How well do first-principles methods describe C6H8B2O4 (P-1)?

Volume
- calculated, PET-MAD-S 1.6+D3(BJ) (machine-learned potential): 8.764 Å³/atom
- calculated, HSE06+D3: 8.947 Å³/atom
- calculated, rVV10: 8.859 Å³/atom
- calculated, r2SCAN+D3(BJ): 8.709 Å³/atom
- calculated, SevenNet-l3i5+D3(BJ) (machine-learned potential): 8.298 Å³/atom
- calculated, r2SCAN+rVV10: 8.59 Å³/atom
- expt.: 9.30 Å³/atom (293 K, diffraction)